First-principles data

When CdZnSe2 (I-42d) is calculated with WC, the calculated band gap is 0.66 eV. Experimentally, CdZnSe2 (alloy, F-43m) has a band gap of 2.1 eV (experimental value quoted from Adachi's 2009 compilation). When tetragonal barium iridium antimonide BaIr₂Sb₂ (I4/mmm, No. 139) is calculated with DFT-LDA, the density of states within about 0.2 eV of the Fermi level is 0.519 states/eV per atom. When orthorhombic V₃CN₂ (Amm2, No. 38) is calculated with TM, the density of states within about 0.2 eV of the Fermi level is 0.279 states/eV per atom. When monoclinic BaBiBS₄ (C2/m, No. 12) is calculated with r2SCAN meta-GGA, the volume is 25.6 Å³ per atom. In experiments on it, the volume is 24.76 Å³/atom (293 K, diffraction). When rhombohedral scandium gallium aluminum nitride Sc₂GaAl₂N₅ (R3m, No. 160) is calculated with evGW@r²SCAN, the calculated band gap is 2.25 eV. When trigonal magnesium mercury sulfide MgHg₃S₄ (P3m1, No. 156) is calculated with vdW-DF-cx, the calculated smallest direct gap is 0.255 eV. When monoclinic Sr₄Se₂BrCl₃ (Cm, No. 8) is calculated with GLLB-SC, the calculated band gap is 6.37 eV. We ran PET-OMAD-S (machine-learned potential) on Ir4As4Se3S (R3) and found that its bulk modulus is 161 GPa.